{"formula": "lacunar spinel GaV₄Se₈", "sg": "F4̄3m", "xc": "HSE06", "calculated direct band gap [eV]": 1.07, "measured": "band gap = 0.17 eV (cubic lacunar spinel, single crystal, 300 K, infrared reflectivity)"}